DFT-r2SCAN gives the (010) silver thiogallate surface [Pna2_1, no. 33] (thickness t = 4.0 Å) an EA of 3.5 eV.

DFT-r2SCAN predicts that Pb2SeTe [Pm, no. 6] (remark: doubtful: the k-mesh, or the interpolation on it, may be too coarse) has a calculated largest energy gap near the Fermi level of 0.943 eV and a calculated E_gap (HOMO-LUMO) of 0.943 eV. Measurements on PbSe0.5Te0.5 (alloy, Fm-3m) find a band gap of 0.3 eV (300 K, optical gap).

DFT-PBEsol predicts that Hf substituting for Ti (HfTi) in TiTaSn4 [I4/mcm, no. 140] (sublattice concentration 1/4) has a mean density of states in a window of roughly ±0.4 eV centred on EF of 0.640 states/eV per atom.

DFT-r2SCAN gives Se substituting for S (SeS) (next to 6 Y) in SrY2S3 [P-3m1, no. 164] (sublattice concentration 1/12) a cell parameter a of 4.022 angstrom, a unit cell dimension c of 9.916 angstrom, an average distance from the impurity site to the 6 nearest atoms of 2.853 angstrom and a lattice volume change on a per-atom basis of 1.127 %.

DFT-HSE06 gives Hf substituting for Sc (HfSc) in CaScZn4 [F-43m, no. 216] (sublattice concentration 1/4) a substitution energy E_sub of 1.0 eV.

DFT-HSE06 gives a neutral Ir vacancy defect (VIr) in Ti3Ir [Immm, no. 71] (in the titanium-rich limit, using a cell of 36 atoms) (remark: doubtful: it includes the strain energy of another functional's geometry) a defect formation enthalpy ΔHf of 1.5 eV.

r2SCAN+rVV10 predicts that N substituting for O (3-fold site) in Na2MnTeO6 [R3] (1 in 24) (remark: doubtful) has a net spin magnetisation per cell of 11 μB and a largest on-site spin moment of 2.640 μB.

DFT-r2SCAN predicts that a neutral N vacancy (next to 4 Sc and 2 Ti) in Sc5Ti3N8 [R-3m] (32-atom cell, from the pure elements) has a defect formation enthalpy ΔHf of 4.2 eV.

DFT-PBEsol predicts that the (110) surface of Pb3SnSe3Te [P4mm] (9.4 Å film) has an EA of 3.9 eV.

DFT (LDA) gives Ge substituting for Si (next to 6 Sc and 3 Zr) in ScZrSi [P31m] (1 in 18) (remark: doubtful: it includes the strain energy of another functional's geometry) a substitution energy E_sub of -0.1 eV.

PBEsol+DMFT predicts that Ir substituting for Co (IrCo) in TaRuCoAl [F-43m, no. 216] (sublattice concentration 1/8) has a largest long-lived d-shell local moment in the paramagnetic state of 1.060 μB and a max. d-shell μ_inst of 1.607 μB.

DFT-PBEsol predicts that Mg substituting for In (MgIn) in CaInGaF6 [P312, no. 149] (Mg doping level: 25%) has a net spin magnetisation per cell of 1 μB.